Calculated properties

1. rhombohedral La<sub>3</sub>FeBi in R3m, (0001) in-plane biaxial strain of +2%, no out-of-plane cell relaxation: HSE06 lowest ω<sub>opt</sub>(Γ) (< 0 if imaginary) -92.48 1/cm
2. C11b Ti<sub>2</sub>Pd, biaxial ε<sub>∥</sub> = +0.75%, (110) plane: PET-MAD-S 1.6 (machine-learned potential) V/N 16.1 Å³ per atom; vs experiment: unstrained Ti2Pd (I4/mmm): volume = 16.00 Å³/atom (diffraction)
3. monoclinic InGaB<sub>3</sub>As<sub>5</sub> in Cm: PET-MAD-S 1.6 (machine-learned potential) E<sub>form</sub> -0.02 eV per atom
4. orthorhombic Fe<sub>2</sub>Pd<sub>4</sub>CuPt in Cmmm: PBEsol+SOC magnetic moment per atom 0.95 μB per atom
5. tetragonal ordered ZnGe<sub>0.5</sub>Si<sub>0.5</sub>N<sub>2</sub> in I-4, biaxial ε<sub>∥</sub> = -3%, (001) plane: PET-MAD-S 1.6 (machine-learned potential) strain energy E<sub>s</sub> 16.70 meV per atom, average of the two in-plane principal stresses (tension taken as positive) -8.608 GPa
6. tetragonal ZrHf<sub>2</sub>Ru in P4mm: PET-OMAD-S (machine-learned potential) (remark: without LO-TO splitting) top zone-centre optical mode 189 1/cm
7. orthorhombic GaAlNAs in P222<sub>1</sub>, (010) in-plane biaxial strain of +2%, no out-of-plane cell relaxation: HSE06 (remark: doubtful: the average over energy may be far from the value at the Fermi level itself, and can even change the other way) average DOS within approximately ±0.2 eV of the Fermi level 0.051 states/eV per atom
8. Zr4V3CrGe4 in C2/m, at 15 GPa: HSE06 average DOS within approximately ±0.4 eV of the Fermi level 0.312 states/eV per atom
9. Ca2AuZn3 in Cm: HSE06 theoretical E<sub>gap</sub> 0.00 eV
10. orthorhombic Mo<sub>5</sub>W in Cmmm: HSE06 V/N 15.5 Å³ per atom
11. hexagonal Ti<sub>6</sub>BAs<sub>2</sub> in P-62m: PBEsol E<sub>form</sub> -0.87 eV per atom
12. cubic HfZrMoIr in F-43m: r2SCAN average DOS within approximately ±0.2 eV of the Fermi level 0.822 states/eV per atom, mean carrier speed at the Fermi energy 4.046 10⁵ m/s, unscreened plasma energy averaged over polarisation directions 5.380 eV, direction-averaged ρλ 8.649 10⁻¹⁶ Ω m²
13. trigonal Sn<sub>3</sub>S<sub>5</sub>Te in P3m1: rVV10 bulk modulus 34 GPa
14. rhombohedral Y<sub>2</sub>SeH<sub>4</sub> in R-3m, cell parameters taken from Y<sub>2</sub>SH<sub>4</sub>: r2SCAN low-frequency dielectric constant 15.3
15. AlTe in Fm-3m, -1.5% uniaxial strain along [001]: LDA+SOC average DOS within approximately ±0.2 eV of the Fermi level 0.450 states/eV per atom, mean carrier speed at the Fermi energy 9.609 10⁵ m/s
16. CuHg2GaS4 in I-4: HSE06 electron band mass 0.11 m_e
17. SiTe2F5 in C2/m: LDA (remark: doubtful: it includes the strain energy of another functional's geometry) E<sub>form</sub> -2.34 eV per atom
18. monoclinic Ti<sub>2</sub>S<sub>3</sub> (dititanium trisulfide) in C2/m: r2SCAN E<sub>form</sub> -1.63 eV per atom
19. RbLiSO4 in F-43m: HSE06 density 2.739 g cm⁻³, mean nearest-neighbour distance 1.775 Å, unit cell dimension a 7.703 Å, average of the 16 shortest interatomic distances from the Rb site 3.260 Å
20. orthorhombic RbNiH in Cmcm: r2SCAN (remark: doubtful: the cells may be in different spin or electronic states, so their differences needn't come from the stated change) average DOS within approximately ±0.2 eV of the Fermi level 0.244 states/eV per atom
21. CeAu2Cd in Fm-3m: WC (remark: doubtful) mean carrier speed at the Fermi energy 2.254 10⁵ m/s
22. rhombohedral Li<sub>4</sub>RaSb<sub>2</sub> in R-3m, biaxial ε<sub>∥</sub> = +1%, (0001) plane: HSE06 V/N 25.9 Å³ per atom
23. monoclinic HfZr<sub>2</sub>O<sub>6</sub> in Cm: r2SCAN+D3(BJ) V/N 13.5 Å³ per atom
24. RbLi2SbBr6 in R-3: PBEsol (remark: without LO-TO splitting) top zone-centre optical mode 269 1/cm